First-principles data

Calculations on Ca4TeSe3 (space group P2/c) with HSE06 yield a calculated smallest direct gap of 2.64 eV, a calculated Eg (with SOC) of 2.45 eV and a calculated lowest direct energy gap with spin–orbit effects of 2.45 eV.
With GW (G0W0@r2SCAN), we obtain for MgBeSn2As4 (space group I-4, tetragonal) a calculated smallest direct gap of 1.41 eV, a quasiparticle weight at the valence band maximum of 0.76, a quasiparticle weight at the conduction band minimum of 0.77, a calculated Eg (with SOC) of 1.31 eV and a calculated lowest direct energy gap with spin–orbit effects of 1.31 eV.
Calculations on SrYAgS3 (space group Cmcm, orthorhombic) with HSE06 yield a calculated smallest direct gap of 2.88 eV and a calculated Eg (with SOC) of 2.66 eV.
Calculations on ordered Cd0.5Zn0.5Se (space group Pmn21, orthorhombic) with GW (G0W0@r2SCAN) yield a calculated smallest direct gap of 2.09 eV, a quasiparticle weight at the valence band maximum of 0.78, a quasiparticle weight at the conduction band minimum of 0.81, a calculated Eg (with SOC) of 2.01 eV and a calculated lowest direct energy gap with spin–orbit effects of 2.01 eV. As measured, Cd0.5Zn0.5Se (alloy, F-43m) has a band gap of 2.1 eV (experimental value quoted from Adachi's 2009 compilation).
With HSE06, we obtain for NaSmSiO4 (space group Pnma) (remark: 4f levels left out) a calculated smallest direct gap of 6.00 eV.
Calculations on Cs3NaBe2F8 (space group P-3m1, trigonal) with HSE06 yield a calculated smallest direct gap of 9.09 eV and a calculated Eg (with SOC) of 9.01 eV.
With r²SCAN, we obtain for CsRbNpO4 (space group I4mm, tetragonal) a calculated smallest direct gap of 1.66 eV and a calculated Eg (with SOC) of 1.13 eV.
With HSE06, we obtain for YNbNi2Sn2 (space group Pmn21, orthorhombic) a calculated smallest direct gap of 0.62 eV, a calculated Eg (with SOC) of 0.49 eV and a calculated lowest direct energy gap with spin–orbit effects of 0.62 eV.